Calculated properties

BaMgOPo (space group P63mc) was studied in GGA-PBEsol, where its lowest Γ-point phonon frequency excluding acoustic modes (imaginary reported as negative) equals 38.12 cm^-1, its average ε∞ equals 5.707 and its n∞ (orientational average) equals 2.389.

Within r²SCAN, Sc2SbBi (space group P63/mmc) (under 1.5 GPa pressure) is found to have a lowest Γ-point phonon frequency excluding acoustic modes (imaginary reported as negative) of 59.64 cm^-1.

Within GGA-PBEsol, LaY2Cu (space group P4mm) is found to have a lowest Γ-point phonon frequency excluding acoustic modes (imaginary reported as negative) of 70.85 cm^-1.

Within HSE, LaAuSO2 (space group P21) (-3.6% (001) biaxial strain) is found to have a lowest Γ-point phonon frequency excluding acoustic modes (imaginary reported as negative) of 49.38 cm^-1.

AuSn2 (space group R-3m) was studied in HSE (remark: doubtful), where its lowest Γ-point phonon frequency excluding acoustic modes (imaginary reported as negative) equals 102.0 cm^-1.

Within GGA-PBEsol, Ir5Pt (space group Cmmm) is found to have a lowest Γ-point phonon frequency excluding acoustic modes (imaginary reported as negative) of 114.7 cm^-1.

Within MACE-MPA-0 (machine-learned potential), Si5C3 (space group R3m) (+1% [0001] uniaxial strain) is found to have a lowest Γ-point phonon frequency excluding acoustic modes (imaginary reported as negative) of 93.37 cm^-1.

Within PET-OMat-S (machine-learned potential), GaB3P3Sb (space group Cm) is found to have a lowest Γ-point phonon frequency excluding acoustic modes (imaginary reported as negative) of 92.16 cm^-1.

Within GGA-PBEsol, Ag2ZnSiS4 (space group I-42m) is found to have a lowest Γ-point phonon frequency excluding acoustic modes (imaginary reported as negative) of 50.22 cm^-1.

V2NbFe (space group Fm-3m) was studied in r²SCAN, where its lowest Γ-point phonon frequency excluding acoustic modes (imaginary reported as negative) equals 239.5 cm^-1.

Mg3Sc3Pt2 (space group P-62m) was studied in HSE, where its lowest Γ-point phonon frequency excluding acoustic modes (imaginary reported as negative) equals 84.86 cm^-1.

Within SevenNet-l3i5 (machine-learned potential), ordered Rb2.5Na0.5CO3F (space group Pm) is found to have a lowest Γ-point phonon frequency excluding acoustic modes (imaginary reported as negative) of -67.30 cm^-1.

Within r²SCAN, Cd5S2Te3 (space group Imm2) is found to have a lowest Γ-point phonon frequency excluding acoustic modes (imaginary reported as negative) of 30.51 cm^-1, a mean κ_lat (T = 300 K) of 3.417 W/m·K and an orientation-averaged phonon thermal conductivity at 300 K for isotopically pure material of 3.456 W/m·K.

Within GGA-PBEsol, Sc2CS (space group R3m) is found to have a lowest Γ-point phonon frequency excluding acoustic modes (imaginary reported as negative) of 213.3 cm^-1.

Sr5Ga (space group P4/mmm) was studied in GGA-PBEsol, where its lowest Γ-point phonon frequency excluding acoustic modes (imaginary reported as negative) equals 35.49 cm^-1.

Within BEEF-vdW, Mo3Ir (space group Pm-3n) is found to have a lowest Γ-point phonon frequency excluding acoustic modes (imaginary reported as negative) of 83.87 cm^-1.

ordered CSi1.5Ge2.5 (space group R3m) was studied in GGA-PBEsol, where its lowest Γ-point phonon frequency excluding acoustic modes (imaginary reported as negative) equals 58.93 cm^-1.

Within GGA-PBEsol, 4H-Ge (space group P63/mmc) (+1.2% biaxial strain in the (11-20) plane) is found to have a lowest Γ-point phonon frequency excluding acoustic modes (imaginary reported as negative) of 47.13 cm^-1.

Within PBEsol+D3(BJ)-ATM, Al2Se5 (space group I4/m) is found to have a lowest Γ-point phonon frequency excluding acoustic modes (imaginary reported as negative) of 99.76 cm^-1, an average ε∞ of 11.29, a n∞ (orientational average) of 3.361 and an extraordinary minus ordinary refractive index of -0.904.

HfSn2O6 (space group P-31m) (+1.2% [0001] uniaxial strain) was studied in LDA, where its lowest Γ-point phonon frequency excluding acoustic modes (imaginary reported as negative) equals 84.35 cm^-1.

Within r²SCAN, Ba2Ga3Si (space group P6/mmm) (under biaxial strain of -3% in the (11-20) plane, other dimensions fixed) is found to have a lowest Γ-point phonon frequency excluding acoustic modes (imaginary reported as negative) of 64.13 cm^-1.

Within GGA-PBEsol, Li2ScAlO4 (space group I-42m) is found to have a lowest Γ-point phonon frequency excluding acoustic modes (imaginary reported as negative) of 257.8 cm^-1, an average ε∞ of 3.327, a mean κ_lat (T = 300 K) of 16.40 W/m·K, a lattice thermal conductivity κ⊥ (normal to c) at 300 K of 18.54 W/m·K, a lattice thermal conductivity in the c direction at 300 K of 12.12 W/m·K and an orientation-averaged phonon thermal conductivity at 300 K for isotopically pure material of 16.50 W/m·K.

ZrSi3C4 (space group Amm2) was studied in PET-OMAD-S (machine-learned potential), where its lowest Γ-point phonon frequency excluding acoustic modes (imaginary reported as negative) equals 136.8 cm^-1.

SnF4 (tin(IV) fluoride) (space group I41md) was studied in GGA-PBEsol, where its lowest Γ-point phonon frequency excluding acoustic modes (imaginary reported as negative) equals 52.14 cm^-1, its average ε∞ equals 2.388, its n∞ (orientational average) equals 1.545 and its extraordinary minus ordinary refractive index equals -0.061.

w-boron nitride was studied in rVV10, where its lowest Γ-point phonon frequency excluding acoustic modes (imaginary reported as negative) equals 476.1 cm^-1, its mean κ_lat (T = 300 K) equals 561.5 W/m·K, its lattice thermal conductivity κ⊥ (normal to c) at 300 K equals 575.0 W/m·K, its lattice thermal conductivity in the c direction at 300 K equals 534.8 W/m·K and its orientation-averaged phonon thermal conductivity at 300 K for isotopically pure material equals 1079 W/m·K. As measured, BN (P63/mmc) has a thermal conductivity of 4.8 W/(m K) (along c, 295 K, time-domain thermoreflectance). As measured, BN (hexagonal, P63/mmc) has a thermal conductivity of 400 W/(m K) (in the basal plane, 298 K, bulk, approximate). As measured, BN (zinc blende, F-43m) has a thermal conductivity of 740 W/(m K) (300 K, highest experimentally achieved).

Rb4I3BrF4 (space group Amm2) (uniaxial ε_[001] = +1.5%, ε⊥ = 0) was studied in GGA-PBEsol, where its lowest Γ-point phonon frequency excluding acoustic modes (imaginary reported as negative) equals 29.46 cm^-1, its average ε∞ equals 3.016 and its n∞ (orientational average) equals 1.737.

Within GGA-PBEsol, WPd2Ag (space group P4/mmm) (-0.75% (001) biaxial strain) is found to have a lowest Γ-point phonon frequency excluding acoustic modes (imaginary reported as negative) of 92.55 cm^-1.

Within GGA-PBEsol, Zr2Te3SeCl4 (space group Cm) (+4.5% shear strain between [100] and [010]) (remark: doubtful: it relaxed to a cell whose proportions differ from the given one's by over 8%) is found to have a lowest Γ-point phonon frequency excluding acoustic modes (imaginary reported as negative) of 56.59 cm^-1.

Within SevenNet-l3i5 (machine-learned potential), Ru3Sn2Si (space group Cmmm) (remark: doubtful: it relaxed to a cell whose proportions differ from the given one's by over 8%) is found to have a lowest Γ-point phonon frequency excluding acoustic modes (imaginary reported as negative) of -122.9 cm^-1.

Within PET-OMat-S (machine-learned potential), LiBeP (space group P-6m2) (remark: doubtful: it relaxed to a cell whose proportions differ from the given one's by over 8%) is found to have a lowest Γ-point phonon frequency excluding acoustic modes (imaginary reported as negative) of -325.3 cm^-1.

Within r²SCAN, ordered Mg0.5Zn0.5S0.75Se0.25 (space group P3m1) is found to have a lowest Γ-point phonon frequency excluding acoustic modes (imaginary reported as negative) of 43.66 cm^-1, an average ε∞ of 4.735, a n∞ (orientational average) of 2.176 and an extraordinary minus ordinary refractive index of -0.034.

Within MACE-MPA-0 (machine-learned potential), Mo6RhNi (space group Pm-3) is found to have a lowest Γ-point phonon frequency excluding acoustic modes (imaginary reported as negative) of 72.02 cm^-1.